Computed values

| Formula | Symmetry | Case | Theory | Remark | Magnetization M [Bohr magnetons per atom] | experiment |
|---|---|---|---|---|---|---|
| rock-salt PuBi(110) surface | - | film thickness 6.7 Å | r²SCAN | not the ground state; doubtful: the cell isn't fully relaxed | 2.6 | - |
| Co4 Mn1 | I4/m | - | HSE | - | 2.3 | - |
| Ag1 In2 Mn1 Se4 | I-42m | - | GGA-PBEsol | - | 0.5 | - |
| Br6 Cd1 V2 | C2/m | - | r²SCAN+D3(BJ)-ATM | not the ground state | 0.7 | - |
| Mn(111) surface | Pm-3n | film thickness 4.1 Å | r²SCAN | - | 4.1 | - |
| Cr1 Gd1 O4 | - | film with its surfaces parallel to the (110) planes, with a thickness of about 10 Å | r²SCAN | - | 1.3 | - |
| Ba2CuGe2O7 | P-421m | (100) surface, 4.2 Å film | SOGGA | - | 0.1 | - |
| Pd2 Sn1 U2(100) surface | P4/mbm | film thickness 3.7 Å | GAM | - | 1.3 | - |
| Co3 Fe1 | I4/mmm | - | GGA-PBEsol | - | 1.8 | - |
| Au18 Hf1 Mn2 Ta3 | I4mm | - | GGA-PBEsol | - | 0.4 | - |
| Fe5Ag3PtNi | Pmm2 | - | GGA-PBEsol | - | 1.5 | - |
| V5Mn6Si | Cmmm | (010) surface, 6.0 Å film | GGA-PBEsol | doubtful | 0.3 | - |
| Fe2 Ni4 Pt1(010) surface | Cm | film thickness 6.4 Å | r²SCAN | - | 1.4 | - |
| tetragonal Heusler Rh2CoSb | - | - | r²SCAN | - | 0.6 | saturation moment per atom = 0.65 μB (tetragonal D0_22 Heusler, single crystal, 2 K, magnetometry) |
| Fe1 Pt1 Sc2(110) surface | P4/mmm | film thickness 11.2 Å | mBEEF | - | 0.4 | - |
| Ni1 O2 Sb1(001) surface | C222_1 | film thickness 9.8 Å | HSE | - | 0.2 | - |
| RhNi4 | I4/mmm | - | optPBE-vdW | - | 0.6 | - |
| Al4 Co5 Ti1(101) surface | P4/mmm | film thickness 5.6 Å | r²SCAN | doubtful | 0.4 | - |
| Cs1 Te2 Ti1(001) surface | C2/c | film thickness 5.9 Å | r²SCAN+D3(BJ) | - | 0.2 | - |
| FeNi5 | P4/mmm | (110) surface, 5.2 Å film | DFT-LDA | - | 1.0 | - |
| F6 Mo1 Na1(001) surface | Fm-3m | film thickness 4.2 Å | HSE | - | 0.1 | - |
| Ag1 Gd1 Mg1(10-10) surface | P-62m | film thickness 13.2 Å | GGA-PBEsol | not the ground state | 2.5 | - |
| Co2 Mg1 Nb1 | P4/mmm | - | GGA-PBEsol | - | 0.1 | - |
| EuAu2Ge2 | I4/mmm | - | GGA-PBEsol | - | 1.4 | - |